formula & space group & case & theory & remark & result & measured \\
\hline
monoclinic ordered Mg$_{0.25}$Cd$_{0.25}$Zn$_{0.5}$O & Pm, no. 6 & - & DFT (PBE) & - & volume 16.9 Å³ per atom & - \\
monoclinic intermetallic CoPd$_2$Fe & Cm, no. 8 & - & DFT (PBE) & - & density ρ 9.984 g cm⁻³; average nearest-neighbour interatomic distance 2.513 angstrom; length of lattice vector a 9.135 angstrom; lattice parameter b 2.764 angstrom; unit-cell edge length c 4.534 angstrom; β angle of the conventional unit cell 107.8 ° & - \\
rhombohedral PbSnCTe & R3m, no. 160 & - & rVV10 & - & ⟨v$_F$⟩ 3.358 10⁵ m/s & - \\
orthorhombic intermetallic Fe$_3$CoPd$_4$Ni$_4$ & Pmm2, no. 25 & - & EAM (force field) & without LO-TO splitting & highest Γ-point phonon frequency 262 1/cm & - \\
trigonal Li$_2$PbMgP$_2$O$_8$ & P$\bar{3}$, no. 147 & - & SevenNet-0 (machine-learned potential) & - & G$_H$ 42.60 GPa; Young's modulus (Voigt–Reuss–Hill average) 109.3 GPa; elastic modulus C$_{11}$ 146.8 GPa; elastic modulus C$_{12}$ 62.21 GPa; elastic modulus C$_{13}$ 52.96 GPa; elastic modulus C$_{33}$ 129.1 GPa & - \\
monoclinic lithium hafnium oxide (Li$_6$Hf$_2$O$_7$) & C2/c, no. 15 & uniaxially strained by -1.2% along [100] & SevenNet-0+D3(BJ) (machine-learned potential) & - & volume 10.1 Å³ per atom & - \\
orthorhombic AlB$_5$P$_6$ & Amm2, no. 38 & - & optB88-vdW & - & enthalpy of formation 0.08 eV per atom & - \\
IrCuAl2 & P4/mmm & - & DFT (LDA) & - & average DOS within approximately ±0.2 eV of the Fermi level 0.286 states/eV per atom & - \\
orthorhombic intermetallic Ru$_3$Ir & Imm2, no. 44 & +0.8% biaxial strain parallel to (100) & r2SCAN+rVV10 & - & average DOS within approximately ±0.2 eV of the Fermi level 0.773 states/eV per atom; ⟨v$_F$⟩ 6.182 10⁵ m/s & - \\
GeSi2O6 & C2 & -0.5% biaxial strain in the (001) plane & hybrid DFT (HSE06) & - & calculated minimum vertical band gap 6.987 eV & - \\
TlGaSeTe & P3m1 & -3.6% biaxial strain in the (0001) plane, other dimensions held & PBE+D3(BJ) & - & average nearest-neighbour interatomic distance 2.633 angstrom; minimum first-shell coordination distance d$_{min}$ of Tl 2.604 angstrom & - \\
cubic perovskite barium titanate & - & +2% (001) biaxial strain, out-of-plane dimension fixed & PET-OMat-S (machine-learned potential) & without LO-TO splitting & highest Γ-point phonon frequency 439 1/cm & unstrained BaTiO3 (tetragonal perovskite, P4mm): highest zone-centre phonon = 520 cm⁻¹ (powder, 300 K, Raman spectroscopy) \\
monoclinic Cu$_6$Sn$_5$ & - & -3% biaxial strain parallel to (001) & DFT (r2SCAN) & - & average DOS within approximately ±0.4 eV of the Fermi level 0.303 states/eV per atom; strain-induced change in total energy 17.02 meV per atom; average in-plane stress (σ$_{xx}$ + σ$_{yy}$)/2 (tensile > 0) -5.024 GPa & - \\
monoclinic ordered CoPdGe$_{0.5}$Si$_{1.5}$ & Pm, no. 6 & - & DFT (PBEsol) & - & average DOS within approximately ±0.2 eV of the Fermi level 0.294 states/eV per atom & - \\
monoclinic tantalum platinum sulfide (TaPtS$_4$) & P2/m, no. 10 & - & rev-vdW-DF2 & - & volume 19.6 Å³ per atom & - \\
rhombohedral ordered Sc$_{0.5}$Al$_{0.5}$N & R$\bar{3}$m, no. 166 & - & DFT (PBEsol) & - & lowest zone-centre optic mode frequency (negative when imaginary) 217.2 1/cm; direction-averaged optical dielectric constant 8.108 & - \\